First-principles data

CuIn5S8 (F-43m) | r²SCAN | κ_lat along the a axis at 300 K from the phonon Boltzmann equation in r2SCAN: 3.49 W m-1 K-1 | b-axis lattice thermal conductivity at 300 K from the Boltzmann transport equation with r2SCAN: 3.49 W m-1 K-1 | κ_ph ∥ c (300 K, BTE, r2SCAN): 3.49 W m-1 K-1 | phonon mean-free-path at a normalised accumulated thermal conductivity of 0.5 at 300 K (Peierls–Boltzmann equation, r²SCAN): 67.6 nm | isotopically pure average lattice thermal conductivity at 300 K (r2SCAN, BTE): 3.49 W m-1 K-1 | r2SCAN BTE 4ph share of heat-carrying phonon scattering at T = 300 K: 10.1 %
InSbTe2 (R-3m, rhombohedral) | r2SCAN+rVV10 | crystal density: 6.52 g/cm^3 | energy relative to the most stable decomposition products: 89 meV atom⁻¹ | cohesive energy of the solid: 2.81 eV/atom | DOS at E_F: 0.05 per eV per atom
ZnAlSbTe (Pmn21), temperature: 300 | Boltzmann equation in r2SCAN | direction-averaged lattice contribution to the thermal conductivity at 300 K from Boltzmann transport theory at the r2SCAN level: 14.24 W m-1 K-1 | lattice thermal conductivity along the least conductive direction at 300 K (BTE, r2SCAN): 13.60 W m-1 K-1 | κ_ph anisotropy ratio (max/min, 300 K, r2SCAN-BTE): 1.10 | mean relative phonon linewidth at 300 K (r2SCAN): 0.7 % | proportion of the phonon thermal conductivity due to interband tunnelling at 300 K in r2SCAN: 0.31 %
MnTi2O6 (C2/m, monoclinic) | r2SCAN+U | maximum local magnetic moment: 2.58 Bohr magnetons | saturation magnetic polarisation J_s: 0.00 T | E(lowest non-FM order) − E(FM): -3 meV per magnetic atom
Sc5Pd2 (C2/c, monoclinic) | r²SCAN | crystal density: 4.76 g/cm^3 | energy relative to the most stable decomposition products: 60 meV atom⁻¹ | cohesive energy of the solid: 4.56 eV/atom | DOS at E_F: 1.30 per eV per atom
Sc7In3N2 (I4/mmm), temperature: 300, grain: 20 | Boltzmann equation in r2SCAN (remark: without scattering by electrons; metallic, and in good metals electrons carry most of the heat; the lattice part leaves out scattering by electrons, so may be too high) | direction-averaged lattice contribution to the thermal conductivity at 300 K from Boltzmann transport theory at the r2SCAN level: 8.55 W m-1 K-1 | lattice thermal conductivity along the least conductive direction at 300 K (BTE, r2SCAN): 2.94 W m-1 K-1 | κ_ph anisotropy ratio (max/min, 300 K, r2SCAN-BTE): 3.86 | average lattice thermal conductivity at 300 K for a grain size of 20 nm (r2SCAN): 2.96 W m-1 K-1
ScNb2O6(110) surface (P42/mnm, tetragonal) | r²SCAN | surface energy σ: 0.65 J/m²
Al (Fm-3m) | r²SCAN | V/N: 16.0 A^3/atom [observed: volume = 16.60 Å³/atom (diffraction)]
Mn2GaGe (P21), (011) surface | r²SCAN | surface energy σ: 1.12 J/m²
hexagonal antiperovskite Ba3BiN, temperature: 300 | GGA-PBEsol | lattice thermal conductivity κ_l parallel to c at T = 300 K from Boltzmann transport calculations with the PBEsol functional: 2.34 W m-1 K-1
Ga4Al2O9 (P-3c1, trigonal) | HSE | V/N: 9.2 A^3/atom
La4Ni3Ir (Pmm2) | r²SCAN | phonon-limited resistivity at 300 K along the most conductive direction (r2SCAN): 33.67 μΩ-cm